r2SCANh run on orthorhombic trilithium vanadate (space group Pmn2₁), -0.75% biaxial strain in the (001) plane finished: calculated band gap = 5.3 eV [experimental value: unstrained Li3VO4 (Pmn21): optical gap 3.87 eV (single crystal, UV-visible transmission edge)]
PBEsol run on cubic intermetallic Co₂AlGa (space group Fm-3m), on the lattice of Co2MnGa finished: calculated band gap = 0.0 eV
WC run on rhombohedral intermetallic ZnAl (space group R-3m), +3% biaxial strain in the (0001) plane, other dimensions held finished: calculated band gap = 0.0 eV
LDA run on trigonal Zn₃SSeTe (space group P3m1) finished: calculated band gap = 0.2 eV